Simulation summary

Formula & Space group & Case & expt. & Theory & Remark & Result \\
\hline
YCu2Si2 & I4/mmm & - & - & PET-OMAD-S (machine-learned potential) & - & volume 15 Å³/atom \\
Ag3Al7 & - & (110) slab, approx. thickness: 12 Å, orientation: {551} (parent cubic basis), substitution: Co for outermost Al & - & PBEsol & - & work function 4.5 eV \\
RbLiSnBr5Cl & P1 & - & - & AM05 & - & energy of formation -1.3 eV/atom \\
Ca2HfO4 & Pbam & - & - & HSE06 & - & calculated band gap 5.5 eV \\
Sc4RuIr3 & I4/mmm & point defect Nb(Sc), site fraction 1/16 & - & PBEsol & - & density of states within about 0.4 eV of the Fermi level 0.269 states/eV per atom \\
Cs2La2SSe3 & P3m1 & - & - & DD-r²SCANH & - & calculated widest gap near the Fermi level 3.705 eV; calculated gap between filled and empty levels 3.705 eV \\
KNaNbOF5 & P4/nmm & neutral point defect V(Na), periodic cell with 36 atoms & - & TASK & - & net spin moment of the cell 1 μB; largest spin moment on one atom 0.318 μB \\
RbMg4P2As & P4/mmm & neutral point defect V(Mg), 32-atom supercell, referenced to the pure elements & - & PBEsol & doubtful & defect formation energy 3.1 eV \\
(1 0 0)-oriented CaNi2SiAs surface & I4mm & film 4.0 angstroms in thickness & - & HSE06 & - & density of states within about 0.2 eV of the Fermi level 0.482 states/eV per atom \\
MgY8S4 & C2/m & neutral point defect Mg(Y) (site 1 of 2), periodic cell with 26 atoms & - & r2SCAN & - & mean outward shift of the defect site's first shell of neighbours -0.011 Å; largest shift of a host atom 0.071 Å \\
Sc3Pd2Zn3 & P-62m & neutral point defect Pd(i), 24-atom supercell, referenced to the pure elements & - & PBEsol & - & defect formation energy -1.5 eV \\
ordered InTe0.5Se0.5 & P-3m1 & 2D slab, 1-layer & - & evGW0@r²SCAN & - & calculated smallest direct gap 2.689 eV \\
ordered La2S0.5Se2.5 & Immm & - & - & r2SCAN & - & calculated widest gap near the Fermi level 1.028 eV; calculated gap between filled and empty levels 1.028 eV \\
Lu2GeSiO7 & Cm & neutral point defect V(O) (site 1 of 5), 33-atom supercell, referenced to the pure elements & - & MACE-MPA-0 (machine-learned potential) & - & defect formation energy 4.3 eV \\
(11-20)-oriented MgInVCl6 surface & P312 & film 9.5 angstroms in thickness & - & r2SCAN & - & mean distance to the nearest neighbour 2.402 Å; distance between the film's outermost nuclei 9.450 Å; shortest distance between two atoms 2.227 Å \\
ZrTi6N7 & I4/mmm & point defect Cl(N) (site 1 of 4), 14.3% Cl substitution & - & r2SCAN & - & lattice constant a 3.034 Å; lattice constant c 34.14 Å; mean distance from the doped site to its 6 nearest neighbours 2.736 Å; change in volume per atom 13.03 % \\
TiRhPdCu & Pmmm & neutral point defect V(Ti), 32-atom supercell, referenced to the pure elements & - & r2SCAN & - & defect formation energy 3.0 eV \\
Ca2Zn7Al & P-4m2 & neutral point defect Ca(i), periodic cell with 30 atoms & - & LDA & - & density of states within about 0.4 eV of the Fermi level 0.423 states/eV per atom \\
CaHfCu4Al2 & P-6m2 & neutral point defect Ca(Hf), periodic cell with 32 atoms & - & HSE06 & - & density of states within about 0.4 eV of the Fermi level 0.352 states/eV per atom \\
PtN2 & Pa-3 & Mn substituting for Pt, 25% Mn & - & MGGAC & - & net spin moment of the cell 3.001 μB; largest spin moment on one atom 3.300 μB \\
Y2RuIn3 & P63/mmc & (10-10) surface, 15.0 Å film & - & HSE06 & - & calculated band gap 0.0 eV \\
Zn26Cd & C2/m & - & - & r²SCAN+D3(BJ)+SOC & - & density of states within about 0.4 eV of the Fermi level 0.191 states/eV per atom \\
NbBr2I2 & Immm & point defect Se(I) (site 1 of 2), site fraction 1/16 & - & r²SCAN+D3(BJ) & - & net spin moment of the cell 1 μB; largest spin moment on one atom 0.363 μB \\
(10-10)-oriented In6N3PAs2 surface & P31m & film 5.8 angstroms in thickness & - & r2SCAN & - & mean distance to the nearest neighbour 2.234 Å; distance between the film's outermost nuclei 4.858 Å; shortest distance between two atoms 2.071 Å \\
SrCo2GeP & I4mm & point defect Zn(Ge), site fraction 1/5 & - & BEEF-vdW & doubtful: it includes the strain energy of another functional's geometry & substitution energy 0.7 eV \\
(10-10)-oriented Mg5In surface & R32 & film 4.7 angstroms in thickness & - & WC & doubtful: it includes the strain energy of another functional's geometry & surface energy 0.9 J/m2 \\
Hf2NbC3 & P-3m1 & point defect Ti(Nb), site fraction 1/4 & - & LDA & doubtful: it includes the strain energy of another functional's geometry & substitution energy -0.5 eV \\
In3PAs2 & P21 & - & In3PAs2 (alloy, F-43m): band gap 0.7 eV (0 K, transmission edge and photoluminescence) & HSE06 & - & calculated widest gap near the Fermi level 0.757 eV; calculated gap between filled and empty levels 0.757 eV \\
Au4Ag2CdSn2 & Cm & - & - & PBEsol & - & density of states within about 0.4 eV of the Fermi level 0.306 states/eV per atom \\
FePt4 & I4/m & - & - & MACE-MPA-0 (machine-learned potential) & - & energy of formation -0.2 eV/atom \\
(0 0 1)-oriented NbMn4P2 surface & P42/mnm & film 5.4 angstroms in thickness & - & HSE06 & - & density of states within about 0.4 eV of the Fermi level 0.510 states/eV per atom \\
(1 1 0)-oriented Ti2WAl surface & P4/mmm & film 6.8 angstroms in thickness & - & rMS-RPBEl & - & density of states within about 0.2 eV of the Fermi level 1.191 states/eV per atom \\